DFT results

| compound | symmetry | case | functional | remark | ionization energy [eV] | measured |
|---|---|---|---|---|---|---|
| Si$_{4}$H | - | sheet, with F for the outermost H | HSE06@PBE | - | 6.9 | - |
| InGaSe$_{2}$ | No. 160 | sheet, 1 layer | PBE0@PBE | doubtful | 6.9 | - |
| HgZnSSe | P3m1 | (11-20) surface, 8.1 Å film | optB88-vdW | - | 6.0 | - |
| WSSe | No. 164 | sheet, 3 layers | LDA | doubtful | 5.5 | - |
| β-Ga2O3 | C2/m | (100) surface, 11.9 Å film | vdW-DF2 | - | 7.4 | - |
| CaFCl | No. 194 | (11$\bar{2}$0) slab, 3.9 Å film | PBE+D3(BJ) | - | 7.9 | - |
| In$_{2}$SiS | No. 160 | (11$\bar{2}$0) slab, 4.3 Å film | LDA | - | 5.4 | - |
| wurtzite ZnTe | No. 186 | (10$\bar{1}$0) slab, 11.1 Å film | PBEsol | - | 5.2 | ZnTe (phase not stated): ionisation energy = 5.76 eV (photothreshold) |
| NaLiNb2Br12 | Pc | sheet, 1 layer | PBE+D3(BJ) | - | 6.7 | - |
| GaP | - | (110) slab, 3.9 Å film | PBE | - | 5.6 | ionisation energy = 6.01 eV ((110) face) |
| LiZnP | - | (110) film, about 14 Å thick, with In for the outermost Li | PW91 | - | 3.9 | - |
| In$_{2}$S$_{3}$ | No. 166 | sheet, 2 layers | PBE+D3(BJ) | - | 6.7 | - |
| ZnSiN2 | P3m1 | (11-20) surface, 9.1 Å film | PBEsol | - | 5.2 | - |
| hexagonal GeO$_{2}$ | - | (0001) slab, 9.4 Å film | PBE | - | 8.1 | - |
| GeBiSbTe4 | R3m | sheet, 1 layer | PBE | doubtful | 4.6 | - |
| GeSiO$_{4}$ | No. 4 | (001) slab, 7.1 Å film | PBE | - | 8.1 | - |
| InP | - | (110) film, about 13 Å thick, with N for the outermost P | HSE06@PBE | - | 5.2 | - |
| KMgBi | No. 129 | (100) slab, 9.7 Å film | PBE | - | 3.4 | - |
| zinc-blende CuCl | No. 216 | (110) slab, 7.5 Å film | HSE06 | - | 6.5 | - |
| thortveitite-type In$_{2}$Si$_{2}$O$_{7}$ | - | (110) slab, 15.6 Å film | PBEsol | - | 7.3 | - |
| Si5C | Imm2 | (100) surface, 3.5 Å film | WC | - | 5.1 | - |
| β-Si$_{3}$N$_{4}$ | - | (0001) slab, 4.4 Å film | PBE | - | 5.8 | - |
| Ta2O5 | Cmmm | (010) surface, 19.5 Å film | PBE | - | 5.6 | - |
| Cd$_{2}$AsCl | No. 156 | (11$\bar{2}$0) slab, 4.5 Å film | PBE+D3(BJ) | - | 5.4 | - |